Simulation summary

rhombohedral BiTlSeTe(11-20) slab (#160), 8.7 Å thick by PBEsol => theoretical minimum direct band gap 1.077 eV
Sn2SiGe3 (P3m1) by PBEsol => shear modulus (VRH average) 35.77 GPa, isotropic Young's modulus in the Voigt–Reuss–Hill (VRH) scheme 89.49 GPa, elastic stiffness constant C11 110.4 GPa, elastic stiffness constant C12 36.93 GPa, elastic stiffness constant C13 30.48 GPa, elastic stiffness constant C33 122.7 GPa
monoclinic Hf2Si3C5 (#8), vanadium incorporated on the hafnium sublattice (site 1 of 2), 1 in every 6 substituted by r2SCAN => unit cell dimension a 5.602 angstrom, unit cell dimension b 3.234 angstrom, unit-cell edge length c 13.62 angstrom, ⟨d⟩ from the doped site to its 4 NNs 1.965 angstrom, ΔV_atom/V_atom -2.447 %
tetragonal HgNi2Si (#123) by PBE => unit cell dimension a 2.853 angstrom, unit-cell edge length c 6.672 angstrom, calculated density 10.58 g cm⁻³, avg. NN distance r_NN 2.501 angstrom, minimum atomic pair distance r_min 2.384 angstrom
MgAgAs-type SnAuSc by PET-OMat-S (machine-learned potential) => aggregate compressional wave velocity V_P 4.011 km/s, speed of sound (shear waves, polycrystal) 2.139 km/s, Debye temperature derived from elastic moduli 250.1 K
iridium dioxide (IrO2), (100)-cut slab, thickness ≈ 11 Å, Se substituted for the outermost O by PBE => mean density of states in a window of roughly ±0.2 eV centred on E_F 0.704 states/eV per atom
monoclinic VNbO5(0 1 0) slab (#8), 7.4 Å thick by PBE => ionization energy 6.7 eV
monoclinic Al6Co (#12) by PBEsol => theoretical energy band gap 0.0 eV
monoclinic ordered ThSe0.5S2.5 (#6) by rVV10 (remark: doubtful) => m_e* 0.51 m_0
CaPbZr2O6 (Pmm2) by WC => formation enthalpy -2.9 eV atom⁻¹
rhombohedral sodium tantalum oxide (NaTaO3) (#148) by PBE => formation enthalpy -2.6 eV atom⁻¹; vs measured: NaTaO3 (orthorhombic perovskite, Pnma): formation enthalpy -2.856 eV/atom (powder, 298 K, oxide melt solution calorimetry with thermochemical cycle)
rhombohedral ordered Zn0.5Cd0.5Ga0.5Al1.5O4 (#160), neutral oxygen monovacancy (next to 3 Al and 1 Zn), 28-atom supercell, referenced to the pure elements by r2SCAN (remark: doubtful: it includes the strain energy of another functional's geometry) => ΔE_f 6.4 eV
LiAu3 (Pm-3m), (111) surface, 6.9 Å film by PBEsol => avg. NN distance r_NN 2.793 angstrom, slab thickness d between the centres of the outermost atoms 5.016 angstrom, minimum atomic pair distance r_min 2.768 angstrom
tetragonal cesium superoxide(1 0 0) slab, 6.7 Å thick by r2SCAN => mean density of states in a window of roughly ±0.2 eV centred on E_F 2.341 states/eV per atom
B1 niobium(IV) carbide by PBEsol => mean density of states in a window of roughly ±0.2 eV centred on E_F 0.371 states/eV per atom, avg. Fermi velocity v_F 8.029 10⁵ m/s
3R-molybdenum(IV) sulfide, 2D sheet, 1L by PET-OMAD-S+D3(BJ) (machine-learned potential) => cleaving energy 0.9 J/m²
orthorhombic VTiO4(0 1 0) slab (#65), 13.2 Å thick by SevenNet-0 (machine-learned potential) => surface formation energy 0.4 J/m²
MgYAg (P31m), Zr substituting for Y, 1 in 9 by SevenNet-0 (machine-learned potential) => substitution energy 0.8 eV
orthorhombic MoTiSi (#46), gallium incorporated on the silicon sublattice, 1 in every 8 substituted by PBE => substitution energy 1.1 eV
orthorhombic WSiGe (#59) by PBE => mean density of states in a window of roughly ±0.4 eV centred on E_F 0.218 states/eV per atom
fluorite-type CuAl2(1 1 1) slab (#225), 16.5 Å thick by r2SCAN => mean density of states in a window of roughly ±0.2 eV centred on E_F 0.405 states/eV per atom
orthorhombic ordered TaAs0.5P0.5(0 1 0) slab (#44), 3.4 Å thick by r2SCAN (remark: doubtful: it includes the strain energy of another functional's geometry) => surface formation energy 1.9 J/m²
2H-SiC (P63mc), (10-10) surface, 13.3 Å film, hydrogen-capped by HSE06@PBE => electron affinity χ 2.0 eV
LaYAl2O6 (R32), Lu substituting for Y, 1 in 4 by PBE => unit cell dimension a 5.356 angstrom, unit-cell edge length c 12.99 angstrom, ⟨d⟩ from the doped site to its 3 NNs 2.238 angstrom, ΔV_atom/V_atom -0.311 %
tetragonal NbBiBa2O6 (#87) by optB88-vdW => hole effective mass (harmonic mean over directions) 0.416 m_0
cubic GaIn2K (#216) by PBEsol => shear modulus (VRH average) 2.81 GPa, isotropic Young's modulus in the Voigt–Reuss–Hill (VRH) scheme 8.18 GPa, maximum phonon frequency at Γ (simulation cell) 170.9 1/cm, Poisson's ratio (Voigt–Reuss–Hill average) 0.456
cubic TiAl2(1 1 1) slab (#225), 7.1 Å thick by PBEsol (remark: doubtful: the cells may differ in a second way, such as a distortion that only some of them made, so their differences needn't come from the stated change) => avg. NN distance r_NN 2.631 angstrom, slab thickness d between the centres of the outermost atoms 4.438 angstrom, minimum atomic pair distance r_min 2.615 angstrom
CdHgSSe (R3m), Bi substituting for Cd, 1 in 7 by PBEsol => unit cell dimension a 4.279 angstrom, unit-cell edge length c 20.89 angstrom, ⟨d⟩ from the doped site to its 4 NNs 2.791 angstrom, ΔV_atom/V_atom 2.753 %
orthorhombic ordered Sn0.25Ge0.75 (#31), aluminum incorporated on the tin sublattice (site 1 of 2), 1 in every 8 substituted by LDA => substitution energy 0.0 eV
orthorhombic Hf3C2N (#71) by PET-OMAD-S (machine-learned potential) => softest optical mode frequency at q = 0 (negative if unstable) 137.9 1/cm
monoclinic VNbAs4(0 1 0) slab (#8), 5.0 Å thick by PBE => surface formation energy 1.5 J/m²
orthorhombic NiCoSi4(1 0 0) slab (#59), 7.5 Å thick by LDA (remark: doubtful: it includes the strain energy of another functional's geometry) => surface formation energy 2.0 J/m²